DFT results

Formula	Symmetry	System	Functional	Remark	Result	experiment
hexagonal Al<sub>6</sub>Pd<sub>4</sub>Ca	P-6m2	platinum-for-palladium substitution (9-fold site), 1 of 12 replaced	hybrid DFT (HSE06)	-	density of states within about 0.4 eV of the Fermi level 0.286 states/eV per atom	-
orthorhombic Fe<sub>2</sub>LaPN	Cmcm	-	r2SCAN+rVV10	-	volume 13 Å³/atom	-
cubic Al<sub>2</sub>Pd	Fm-3m	cobalt-for-palladium substitution, 1 of 8 replaced	r2SCAN+rVV10	-	density of states within about 0.4 eV of the Fermi level 0.404 states/eV per atom	-
Ba2AuN	R3m	-	hybrid DFT (HSE06)	-	formation energy -0.5 eV/atom	-
orthorhombic Ir<sub>5</sub>Cr	Amm2	-	PBEsol+DMFT	-	largest lasting moment of a d shell in the paramagnet 0.344 μB; largest instantaneous moment of a d shell 2.060 μB; mass enhancement of the quasiparticles 1.094	-
SrPb3Ge2Se8	C2	-	DFT (r2SCAN)	-	volume 29 Å³/atom	-
tetragonal InAgY<sub>4</sub>(110) slab	P4/mmm	t<sub>film</sub> = 5.0 Å	PET-OMat-S (machine-learned potential)	-	surface energy 0.8 J/m2	-
CuHf<sub>6</sub>Te<sub>2</sub>	-	(10-10)-cut slab, with a thickness of about 13 Å, orientation given in the ordered crystal's own axes	DFT (PBEsol)	-	lattice constant a 3.722 Å; lattice constant b 7.501 Å; mean distance to the nearest neighbour 2.763 Å; height between the outermost atoms 11.14 Å	-
4H-silicon carbide	-	tin-for-carbon substitution (site 2 of 2), 1 of 36 replaced	DFT (r2SCAN)	-	substitution energy 8.6 eV	-
TaSnS4	C2/m	sheet, 1 layer	DFT (LDA)	doubtful	work function 5.8 eV	-
Cu2Fe3Al3	Immm	-	MACE-MPA-0 (machine-learned potential)	-	volume 12 Å³/atom	-
CsCl-type CdAg	-	-	PET-MAD-S 1.6 (machine-learned potential)	-	volume 19 Å³/atom	volume 18.46 Å³/atom (diffraction)
Os2O2Br3Cl	C2	-	MACE-MPA-0 (machine-learned potential)	doubtful: it includes the strain energy of another functional's geometry	formation energy -0.6 eV/atom	-
tetragonal Sc<sub>4</sub>SiTe<sub>3</sub>	I4/mmm	-	MS1	-	density of states within about 0.4 eV of the Fermi level 0.441 states/eV per atom	-
rhombohedral CrV<sub>4</sub>(10-11) slab	R-3m	t<sub>film</sub> = 3.4 Å	DFT (r2SCAN)	-	density of states within about 0.2 eV of the Fermi level 1.015 states/eV per atom	-
rhombohedral Cu<sub>5</sub>Ag<sub>2</sub>(11-20) slab	R-3m	t<sub>film</sub> = 4.0 Å	DFT (PBEsol)	-	work function 4.4 eV	-
tetragonal NiIr	I4<sub>1</sub>/amd	-	DFT (PBEsol)	-	density of states within about 0.2 eV of the Fermi level 1.091 states/eV per atom; mean Fermi velocity 3.473 10⁵ m/s; shear modulus (Hill average) 147.5 GPa; Young's modulus (Hill average) 383.0 GPa; elastic constant C11 432.8 GPa; elastic constant C12 261.1 GPa	-
calcium-intercalated graphite (CaC<sub>6</sub>)	-	-	DFT (r2SCAN)	-	lattice constant a 4.328 Å; lattice constant c 13.39 Å	a = 4.33, c = 13.57 Å (X-ray diffraction)
orthorhombic ordered InAs<sub>0.2</sub>Sb<sub>0.8</sub>(100) slab	Imm2	t<sub>film</sub> = 9.1 Å	HISS	-	ionization energy 5.2 eV	-
hexagonal MoTaC<sub>2</sub>	P-6	neutral molybdenum vacancy defect (3-fold site), 36-atom cell, chemical potentials of the pure elements	DFT (PBEsol)	-	formation energy 4.3 eV	-
orthorhombic FeTlBr<sub>3</sub>(001) slab	Pnma	t<sub>film</sub> = 15.1 Å	SevenNet-0 (machine-learned potential)	-	surface energy 0.1 J/m2	-
Sc4Pt2AgCu	R-3m	neutral Pt vacancy, 32-atom cell, from the pure elements	r2SCAN+SOC	doubtful: it includes the strain energy of another functional's geometry	formation energy 3.4 eV	-
Mg6YTi	P4/mmm	La substituting for Y, 1 in 4	WC	-	density of states within about 0.4 eV of the Fermi level 0.832 states/eV per atom; spin polarisation near the Fermi level 2.49 %; net spin moment of the cell 8.296 μB; largest spin moment on one atom 1.310 μB	-
orthorhombic Ni<sub>4</sub>Hf<sub>3</sub>Si<sub>4</sub>	Immm	yttrium-for-hafnium substitution (6-fold site), 1 of 9 replaced	hybrid DFT (HSE06)	-	substitution energy 0.0 eV	-